First-principles data

GeSi4C in P3m1 by PBEsol → density of states within about 0.4 eV of the Fermi level 0.088 states/eV per atom
PdNiSi in Amm2, (010) surface, 16.9 Å film by PBEsol → mean distance to the nearest neighbour 2.326 Å, distance between the film's outermost nuclei 14.87 Å, shortest distance between two atoms 2.232 Å
MoW$_{2}$S$_{4}$Se$_{2}$ in Cm, two-dimensional (2D) nanosheet, 1 layer by MACE-MPA-0+D3(BJ) (machine-learned potential) → energy of formation -0.75 eV per atom
AlGa$_{2}$InO$_{6}$ in Cm by PBEsol → volume 11.2 Å³ per atom
(100) AlCu$_{5}$ surface in C2/m, 6.3 Å film by PBE → surface energy 1.33 J/m²
Ti$_{2}$SiGe in Pmmm by PBE → density of states within about 0.4 eV of the Fermi level 0.611 states/eV per atom
Hf3SeS5 in P31m, sheet, 2 layers by PBE → computed smallest direct gap 1.663 eV [expt.: bulk Hf3SeS5 (alloy, P-3m1): band gap = 1.73 eV (300 K, optical absorption edge)]
Zn2STe in R3m, P substituting for S, 1 in 7 by LDA (remark: doubtful: it includes the strain energy of another functional's geometry) → substitution energy 1.45 eV
(100) ε-InAu$_{3}$ surface, 4.7 Å film by PBEsol → surface energy 0.80 J/m²
SnSi$_{5}$ in I-4m2 by PET-MAD-S 1.6 (machine-learned potential) (remark: without LO-TO splitting) → top optical phonon 483 cm⁻¹
InScO$_{3}$ in R-3 by SevenNet-l3i5 (machine-learned potential) → lowest optical phonon at the zone centre (negative if imaginary) 131.7 cm⁻¹
NbTaLi$_{2}$O$_{6}$ in Amm2 by PBE → static permittivity 9.9
Mg$_{3}$FCl$_{5}$ in P3m1, neutral chlorine interstitial (Cl$_{\mathrm{i}}$), 36-atom cell, from the pure elements by LDA (remark: doubtful: it includes the strain energy of another functional's geometry) → defect formation energy 0.69 eV
Cu2SnBi in P-6m2, neutral Bi-on-Cu antisite, 32-atom cell, from the pure elements by PBE (remark: doubtful: it includes the strain energy of another functional's geometry) → defect formation energy 2.28 eV
(11-20) AlAuNi$_{2}$Sb$_{2}$ surface in R3m, 4.2 Å film by PBEsol (remark: doubtful) → density of states within about 0.2 eV of the Fermi level 0.717 states/eV per atom
TiZrS$_{4}$ in P-3m1, neutral zirconium monovacancy (VZr), 24-atom cell, from the pure elements by PBE+rVV10L (remark: doubtful: it includes the strain energy of another functional's geometry) → defect formation energy 8.61 eV
SnGe$_{3}$C$_{4}$ in Pm, gallium on the germanium site (GaGe) (site 1 of 3), 1 in 12 by PET-OMAD-S (machine-learned potential) → substitution energy -0.06 eV
(100) TiVGe$_{2}$ surface in Immm, 3.6 Å film by PBE → density of states within about 0.2 eV of the Fermi level 1.363 states/eV per atom
vacancy-ordered double perovskite Rb2SnBr6 in Fm-3m, In substituting for Sn, 1 in 4 by PBE → substitution energy 0.86 eV
Cd2Zn3S4Se in R3m, neutral Zn vacancy (next to 4 S), 40-atom cell, from the pure elements by SevenNet-l3i5 (machine-learned potential) → defect formation energy 3.47 eV
(100) Cu$_{5}$In$_{3}$O$_{4}$ surface in P2, 9.0 Å film by PBEsol (remark: doubtful: it includes the strain energy of another functional's geometry) → surface energy 0.52 J/m²
Fe2SeTe in P4/nmm, sheet, 3 layers by PBE+D3(BJ) → mean distance to the nearest neighbour 2.437 Å, height between the outermost atoms 15.48 Å, mean spacing of the layers 6.007 Å
Al$_{9}$WTi$_{2}$ in P4/mmm, neutral tungsten-on-aluminum antisite (WAl) (site 3 of 4), 24-atom cell by PBEsol → density of states within about 0.4 eV of the Fermi level 0.594 states/eV per atom
HfMoCN in P3m1 by PBEsol → density of states within about 0.2 eV of the Fermi level 0.358 states/eV per atom, mean Fermi velocity 3.572 10⁵ m/s